La2YBiTe2 (space group Imm2), +2.4% uniaxial deformation along [001] | TM | density of states within about 0.2 eV of the Fermi level 0.561 states/eV per atom
LiMnIrO6 (space group P-31c) | v2-sregTM (remark: doubtful) | net moment 0.11 μB/atom
C26H8F4N4S2 (space group P2_1/c), pressure: 1.5 GPa | HSE06+D3 | calculated band gap 0.79 eV
KBa2O6I (space group R-3) | HSE06 hybrid DFT | lattice constant a 6.228 Å | lattice constant c 14.58 Å | density 5.459 g/cm³ | mean distance to the nearest neighbour 2.106 Å
MnFeSn (space group Pnma), (001) in-plane biaxial strain of -1.2% | DFT (PBEsol) | longest distance from Mn to its first shell of neighbours 2.734 Å | strain normal to the (001) plane 0.777 %
Ga2Te5 (space group I4/m), +2% uniaxial deformation along [100] | r2SCAN meta-GGA (remark: doubtful) | hole mass (harmonic mean over directions) 0.431 m_e
InAl2BSb4 (space group P-4m2) | PET-OMat-S (machine-learned potential) | bulk modulus 52 GPa
Sn10SSeTe8 (space group C2/m) | SOGGA11 (remark: doubtful: it includes the strain energy of another functional's geometry) | energy of formation -0.38 eV/atom
V4Mo3Ru (space group P4/mmm) | r2SCAN meta-GGA | density of states within about 0.2 eV of the Fermi level 0.573 states/eV per atom
La2TaNbO8 (space group C2), +1.6% biaxial strain in the (100) plane, other dimensions held | TASK | mean electron mass 2.72 m_e
MgBe3Se4 (space group P-43m) | WC | calculated smallest direct gap 2.604 eV
CaIrO3 (space group P6322), at 2 GPa | HSE06 hybrid DFT | calculated band gap 0.00 eV; vs measured: CaIrO3 (post-perovskite, Cmcm) at ambient pressure: band gap 0.34 eV (resistivity)
NaAlAg2Cl6 (space group R3), pressure: 6 GPa | HLE17 | calculated band gap 4.84 eV
Cs2SrS2O8 (space group R-3m) | DD-RSH-CAM | calculated smallest direct gap 10.16 eV
Mg2TaN3 (space group C2/c), +1.5% uniaxial deformation along [010], cell otherwise fixed | HSE06 hybrid DFT | mean distance to the nearest neighbour 2.016 Å | shortest distance from N to its first shell of neighbours 1.923 Å | longest distance from N to its first shell of neighbours 2.229 Å
WC (space group P6_3/mmc), using the WN cell parameters | AM05 | calculated band gap 0.00 eV; vs measured: unstrained WC (P-6m2): band gap 0 eV (a metal, no gap)